crystal & symmetry & case & theory & remark & result & experiment \\
\hline
Cr$_{2}$CdTe$_{4}$ & Fd$\bar{3}$m & - & GGA-PBEsol & - & bulk modulus 57 GPa & - \\
LiLa2RuO6 & P21/c & +1.5% uniaxial strain along [010] & GGA-PBE & not the ground state & lattice constant a 5.540 Å; lattice constant b 5.866 Å; lattice constant c 9.574 Å; density 6.290 g/cm³; mean distance to the nearest neighbour 2.072 Å; shortest distance from Ru to its first shell of neighbours 1.968 Å & LiLa2RuO6 (P21/c): a = 5.556, b = 5.598 Å (powder, 300 K, neutron diffraction, on the paper's own axes) \\
Nb$_{5}$TaN$_{6}$ & R32 & P = 3 GPa & PET-OMat-S (machine-learned potential) & - & volume 11.0 Å³ per atom & - \\
Pb3MgO4 & P4/mmm & - & rVV10 & - & lattice constant a 3.547 Å; lattice constant c 11.03 Å; density 8.496 g/cm³; mean distance to the nearest neighbour 2.261 Å & - \\
La2O2Se & P-3m1 & -3% biaxial strain in the (0001) plane & GGA-PBE & - & lattice constant a 3.975 Å; lattice constant c 7.363 Å; density 6.407 g/cm³; mean distance to the nearest neighbour 2.533 Å; shortest distance from La to its first shell of neighbours 2.387 Å; longest distance from La to its first shell of neighbours 2.481 Å & unstrained La2O2Se (P-3m1): a = 4.07, c = 7.124 Å (diffraction) \\
CoFe$_{2}$ & Fmmm & +0.75% (010) biaxial strain & GGA-PBEsol & - & lattice constant a 2.810 Å; lattice constant b 3.945 Å; lattice constant c 11.96 Å; density 8.547 g/cm³; mean distance to the nearest neighbour 2.422 Å; shortest distance from Co to its first shell of neighbours 2.422 Å & - \\
Zr$_{2}$PbBaO$_{6}$ & P4/mmm & uniaxial strain ε = -3% along [110] & PET-OMat-S (machine-learned potential) & - & energy relative to the unstrained cell 8.932 meV/atom; uniaxial stress, positive in tension -6.384 GPa & - \\
Nb$_{2}$TaN$_{3}$ & I4/mmm & - & PET-OMat-S (machine-learned potential) & - & volume 11.1 Å³ per atom & - \\